Computed values

DFT-HSE06 gives NiPtAl2 [P4/mmm] (uniaxial strain ε = +1.6% along [001]) a computed VBM–CBM gap of 0.00 eV.

DFT-r2SCAN gives CdMg3Se3Te [R3m] an atomic volume of 28.6 Å³ per atom.

PET-MAD-S 1.6 (machine-learned potential) gives thallium hexafluoroantimonate [R-3m] an atomic volume of 16.8 Å³ per atom.

DFT-r2SCAN gives Y2SiMoO8 [I-4] (on the lattice of Y2GeMoO8) a frequency of the lowest Γ-point optical mode (negative values denote imaginary frequencies) of 96.23 1/cm.

DFT-PBEsol predicts that SrCoS2O8 [C2/m] (remark: without LO-TO splitting) has a highest phonon wavenumber at q = 0 (without LO–TO splitting) of 1181 1/cm.

DFT-r2SCAN predicts that Si3CN4 [Pm] has an atomic volume of 10.6 Å³ per atom.

HSE03 gives Ga2Al2AsSb3 [R3m] a computed VBM–CBM gap of 0.00 eV.

SCAN predicts that Sn2Si2CGe3 [Amm2] (at 8 GPa) has a computed VBM–CBM gap of 0.00 eV.

DFT-r2SCAN predicts that SrBi2S6 [P-31m] (+2% strain along [1-100], no Poisson relaxation) has an average nearest-neighbor distance of 2.675 Å, a minimum distance from S to its nearest neighbors of 2.626 Å and a first-shell S bond distance (max.) of 2.640 Å.

HSE12s gives V3S2 [I4/mmm] (at 6 gigapascals) a near-Fermi-level density of states (DOS, window half-width ≈ 0.2 eV) of 0.480 states/eV per atom.

PET-OMAD-S (machine-learned potential) predicts that Ca3Mg [P63/mmc] has an incompressibility of 20 GPa.

PET-OMat-S+D3(BJ) (machine-learned potential) predicts that delta-gallium selenide [P63mc] (uniaxial strain ε = +2% along [1-100]) (remark: without LO-TO splitting) has a highest phonon wavenumber at q = 0 (without LO–TO splitting) of 297 1/cm. As measured, unstrained GaSe (epsilon (2H) layered polytype, P-6m2) has a highest zone-centre phonon of 307.1 cm⁻¹ (294 K, Raman scattering).

SCAN predicts that HfRuNiAl [F-43m] has a computed VBM–CBM gap of 0.00 eV.

PET-OMAD-S (machine-learned potential) predicts that Hf2NbMo3 [R-3m] has a frequency of the lowest Γ-point optical mode (negative values denote imaginary frequencies) of 125.2 1/cm.

DFT-r2SCAN gives CdN6 [C2] (uniaxial strain ε = -1.2% along [100]) a frequency of the lowest Γ-point optical mode (negative values denote imaginary frequencies) of 52.45 1/cm, an orientationally averaged electronic relative permittivity ε_r,∞ of 3.349 and a direction-averaged n(0) of 1.830.

HISS gives MgScPtRh [F-43m] (remark: without LO-TO splitting) a highest phonon wavenumber at q = 0 (without LO–TO splitting) of 309 1/cm.

DFT-PBEsol gives CsKCd2As2 [C2/m] a maximum zone-centre phonon frequency ω_max of the modelled cell of 202.6 1/cm.

DFT-PBEsol gives NbPd2 [Immm] an enthalpy of formation of -0.46 eV per atom.

AFQMC predicts that Cd2GeSiN4 [I-4] has an atomization energy per atom of 4.220 eV per atom.

DFT (LDA) predicts that W2CrSe4Te2 [P3m1] (remark: not the ground state; doubtful: it includes the strain energy of another functional's geometry) has an enthalpy of formation of -0.35 eV per atom.

DFT-PBEsol predicts that LiScPtSn [F-43m] has an enthalpy of formation of -0.96 eV per atom.

r²SCAN+SOC gives HfMoGe [Pnma] (+1% equibiaxial strain in (010)) an atomic volume of 17.2 Å³ per atom.

DFT-r2SCAN predicts that wurtzite cadmium selenide (uniaxial strain ε = +2% along [1-100]) has an atomic volume of 29.1 Å³ per atom. Experimentally, unstrained CdSe (P63mc) has a volume of 28.05 Å³/atom (diffraction).

GW (G₀W₀@PBE) gives AuC2N3 [Cmcm] (biaxially strained by +2.4% in the (001) plane, cell otherwise fixed) a computed VBM–CBM gap of 4.16 eV.

DFT-r2SCAN predicts that Cu2CdGeTe4 [I-42m] (at 2 gigapascals) has an atomic volume of 27.7 Å³ per atom.

DFT-PBEsol predicts that TaAl5 [P4/mmm] has a computed VBM–CBM gap of 0.00 eV.

DFT (LDA) predicts that CrFe2Pd2 [Fmmm] (remark: doubtful) has a net magnetic moment μ of 0.57 μB/atom.

DFT (LDA) predicts that Y2Ru2Zn [Immm] ([010]–[100] shear strain: +1.2%) has a computed VBM–CBM gap of 0.00 eV.

r²SCAN+D3(BJ) gives Sr3Sc2Au2O5Se2 [I4/mmm] a conduction-band effective mass of 0.40 mₑ.

GFN1-xTB (tight binding) gives Rh [P63/mmc] (+2% biaxial strain in the (0001) plane) a ΔE vs. the undeformed cell of 11.03 meV per atom and an average in-plane normal stress (+ tensile, − compressive) of 4.768 GPa.

DFT-PBEsol gives RuPt2Zn [P4/mmm] an enthalpy of formation of -0.07 eV per atom.

DFT-HSE06 predicts that BaFe2O6 [P-31m] (remark: not the ground state) has a speed of sound (shear waves, polycrystal) of 3.115 km s⁻¹ and a θ_D from the mean sound velocity of 437.7 K.